DFT results

Q: What does MACE-MPA-0 (machine-learned potential) give for Co4IrSi10 (C2/m, No. 12) (remark: without LO-TO splitting)?
A: The highest-frequency Γ mode without LO–TO splitting is 376 cm-1.

Task: estimate the PET-OMat-S (machine-learned potential) result for ordered Cd0.75Zn0.25S (P-43m, No. 215) (remark: without LO-TO splitting).
Answer: highest-frequency Γ mode without LO–TO splitting 282 cm-1

Q: What does PET-MAD-S 1.6 (machine-learned potential) give for rhombohedral Sb (+2.25% biaxial strain in (0001), no Poisson relaxation) (remark: without LO-TO splitting)?
A: The highest-frequency Γ mode without LO–TO splitting is 156 cm-1.
Experiment gives unstrained Sb (rhombohedral beta-antimony, R-3m) a highest zone-centre phonon of 150.1 cm⁻¹ (Raman microscopy).

Q: What does PBEsol give for LaLuO3 (P3m1, No. 156) (+0.8% biaxial strain parallel to (0001)) (remark: without LO-TO splitting)?
A: The highest-frequency Γ mode without LO–TO splitting is 529 cm-1.

Q: What does r2SCAN give for KCl (under 8 GPa pressure) (remark: without LO-TO splitting)?
A: The highest-frequency Γ mode without LO–TO splitting is 233 cm-1.
When KCl (Fm-3m) at ambient pressure is measured, the highest zone-centre phonon is 145.4 cm⁻¹.

Task: estimate the PBEsol result for ordered Ga0.5Al0.5Bi (P3m1, No. 156) (remark: without LO-TO splitting).
Answer: highest-frequency Γ mode without LO–TO splitting 283 cm-1

Task: estimate the PBE result for RhNiAl2 (P4/mmm, No. 123) (under 6 GPa pressure) (remark: without LO-TO splitting).
Answer: highest-frequency Γ mode without LO–TO splitting 406 cm-1

Task: estimate the r2SCAN result for double perovskite Ba2ZnMoO6 (remark: without LO-TO splitting).
Answer: highest-frequency Γ mode without LO–TO splitting 779 cm-1
Measurements on it find a highest zone-centre phonon of 785 cm⁻¹ (powder, Raman).

Q: What does non-SCC DFTB+LJ (tight binding) give for a free-standing 2D crystal of C (uniaxial strain εyy = +1%, y in-plane and ⊥ shortest lattice vector) (remark: doubtful: the k-mesh, or the interpolation on it, may be too coarse; without LO-TO splitting)?
A: The highest-frequency Γ mode without LO–TO splitting is 1737 cm-1.

Q: What does r2SCAN give for rock-salt ZrN (Fm-3m) (remark: without LO-TO splitting)?
A: The highest-frequency Γ mode without LO–TO splitting is 488 cm-1.

Q: What does PW91 give for Na3Cl2Br (I4/mmm) (remark: without LO-TO splitting)?
A: The highest-frequency Γ mode without LO–TO splitting is 176 cm-1.

Q: What does PET-OMAD-S (machine-learned potential) give for CuGaCd (Pmmm, No. 47) (remark: without LO-TO splitting)?
A: The highest-frequency Γ mode without LO–TO splitting is 240 cm-1.

Q: What does LDA give for IrRhAl2 (P4/mmm) (+1% biaxial strain in the (001) plane) (remark: without LO-TO splitting)?
A: The highest-frequency Γ mode without LO–TO splitting is 432 cm-1.

Task: estimate the SevenNet-l3i5 (machine-learned potential) result for SiGeP2O (P21) (remark: without LO-TO splitting).
Answer: highest-frequency Γ mode without LO–TO splitting 751 cm-1

Q: What does PBEsol give for CaBe2As2 (P-3m1) (remark: without LO-TO splitting)?
A: The highest-frequency Γ mode without LO–TO splitting is 469 cm-1.

Q: What does optB88-vdW give for MoWS4 (P-6m2) (+1% biaxial strain in the (0001) plane) (remark: without LO-TO splitting)?
A: The highest-frequency Γ mode without LO–TO splitting is 446 cm-1.

Task: estimate the PBE result for Ga2NP (P-4m2, No. 115) (remark: without LO-TO splitting).
Answer: highest-frequency Γ mode without LO–TO splitting 478 cm-1

Task: estimate the PBEsol result for pyrite-type RuS2 (Pa-3) (remark: without LO-TO splitting).
Answer: highest-frequency Γ mode without LO–TO splitting 438 cm-1

Task: estimate the PET-OMat-S (machine-learned potential) result for ordered Ga1.5Al0.5NP (P3m1, No. 156) (remark: without LO-TO splitting).
Answer: highest-frequency Γ mode without LO–TO splitting 574 cm-1

Q: What does PBEsol give for Mg2SiO4 (P-3m1, No. 164) (+3% biaxial strain parallel to (10-10)) (remark: without LO-TO splitting)?
A: The highest-frequency Γ mode without LO–TO splitting is 910 cm-1.
As measured, unstrained Mg2SiO4 (spinel, Fd-3m) has a highest zone-centre phonon of 837 cm⁻¹ (powder, micro-Raman).

Task: estimate the GFN1-xTB (tight binding) result for Mo4S4Se3Te (P3m1) (remark: doubtful: it relaxed to a cell whose proportions differ from the given one's by over 8%; without LO-TO splitting).
Answer: highest-frequency Γ mode without LO–TO splitting 398 cm-1

Q: What does MACE-MPA-0+D3(BJ) (machine-learned potential) give for Bi3Sb5 (R3m, No. 160) (remark: without LO-TO splitting)?
A: The highest-frequency Γ mode without LO–TO splitting is 133 cm-1.

Task: estimate the PET-OMAD-S (machine-learned potential) result for MoZr5N6 (P-6m2, No. 187) (remark: without LO-TO splitting).
Answer: highest-frequency Γ mode without LO–TO splitting 624 cm-1

Q: What does r2SCAN give for stannite Cu2CdSiTe4 (under 8 GPa pressure) (remark: without LO-TO splitting)?
A: The highest-frequency Γ mode without LO–TO splitting is 406 cm-1.